Computed values

At the DFT-r2SCAN level, the (103) surface of NiAl2 (I4/mmm) (no spin) shows an E_vac − E_F of 4.3 eV. According to DFT-r2SCAN, monoclinic Ba₃Zn₂Ga (C2/c, No. 15) has a bulk modulus B of 25 GPa. At the r²SCAN+U level, tetragonal EuMoO₄(001) surface (I4₁/a, No. 88) shows an E_vac − E_F of 4.1 eV. At the DFT-r2SCAN level, rhombohedral LaGd₂Ni₉ (R3̄m, No. 166) shows a spin polarization of the current (negative for minority spin) of -11 %, a min. plasma freq. over all directions of 2.48 eV, a highest Drude plasma frequency along any direction of 2.51 eV, a bulk resistivity times mean free path, ρ_0λ of 19.9 10⁻¹⁶ Ω m², a (ρλ)_min (best transport axis) of 19.6 10⁻¹⁶ Ω m² and a resistivity times electron mean free path along the axis where the product is largest of 20.1 10⁻¹⁶ Ω m². According to DFT-r2SCAN, tetragonal MgCdGe₂P₄(211) surface (I4̄, No. 82) has a γ_surf of 0.9 J/m^2. At the DFT-r2SCAN level, Ca7Tl3N2 (Cmmm) shows an average volume per atom of 24 Å³/atom. When it is measured, the volume is 24.67 Å³/atom (diffraction). According to r²SCANh, NaAg15Cd8Si8S32 (P1) has a formation enthalpy of -0.6 eV per atom. According to r²SCAN+U, trigonal K₂Fe₂O(BO₃)₂ (P321, No. 150) has a calculated E_g of 3.3 eV. At the DFT-r2SCAN level, ThIr (Cmcm) shows a r.m.s. velocity on the Fermi surface of 6.82 10⁵ m/s, an a-axis plasma frequency of 5.64 eV, a Drude plasma frequency for E ∥ b of 4.86 eV and a plasma frequency for light polarized along c of 6.12 eV. At the r²SCAN+U level, triclinic Nd₈Cr₇RhO₂₄ (P1̄, No. 2) (remark: 4f moments left out) shows a magnetization M of 0.1 μ_B/atom. At the DFT-r2SCAN level, tetragonal Li₂HgHfF₈ (I4̄, No. 82) shows a magnetization M of 0.0 μ_B/atom. At the r²SCAN+rVV10 level, monoclinic MoAs₂Te₂O₁₀ (C2/c, No. 15) shows a crystal density of 4.86 g cm⁻³, an E_hull (compound itself excluded from the hull) of 52 meV/atom and a cohesive energy of the solid of 4.43 eV per atom. At the r²SCAN+rVV10 level, the (10-12) surface of PdBi (P63/mmc) shows an E_vac − E_F of 4.5 eV. At the derived from HSE06, and from the study of self-trapping (r²SCAN+rVV10, with the carrier's self-interaction removed), with any spin-orbit correction level, monoclinic NaH₈BC₄O₄ (C2/c, No. 15) shows a calculated separation of the self-trapped hole level from the CBM (any SOC correction included in the gap) of 4.76 eV. According to DFT-r2SCAN, hexagonal LaMgCu₂ (P6₃/mmc, No. 194) has a formation enthalpy of -0.1 eV per atom. At the BEEF-vdW, on RPBE's structures level, tetragonal Ti₃Mn₂Rh(001) surface (P4/mmm, No. 123) shows a ΔE_ads of O* (DFT, BEEF-vdW) of -2.96 eV. At the r²SCAN+rVV10, without spin-orbit coupling, over all directions level, Ag2ZnSnS4 (I-42m) shows an electron band mass of 0.16 m0. According to DFT-HSE06, AgCd2AlO4 (I-42m) (remark: or more) has a smallest HSE06 direct gap between the first and second conduction bands near the band edge of 3 eV. According to DFT-r2SCAN, tetragonal NbBO₄(100) surface (I4̄, No. 82) has a VBM depth below vacuum of 8.7 eV. According to G0W0 with spin-orbit coupling, orthorhombic InSbSe (Pbam, No. 55) has a calculated E_g of 1.2 eV. According to TASK, trigonal Li₂BaTe₂ (P3̄m1, No. 164) has a TASK-calculated energy separation between the lowest direct gap and the fundamental gap of 0.41 eV. At the G₀W₀@r²SCAN level, cubic Nd₃Au₃Bi₄ (I4̄3d, No. 220) (remark: 4f levels left out) shows a calculated E_g^G₀W₀ of 0.71 eV. At the r²SCAN+rVV10, against HSE06's band edges level, an As substitutional on S (As_S) in orthorhombic MgHg₂S₃ (Imm2, No. 44) shows a donor ionization energy of 0.86 eV, an acceptor ionization energy of 0.68 eV and a min(E_T − E_V, E_C − E_T) for the deepest defect level of 0.68 eV. At the DFT-r2SCAN level, BaMn3O6 (C2/m) shows a G-modulus of 39 GPa and a Young's modulus of elasticity of 100 GPa.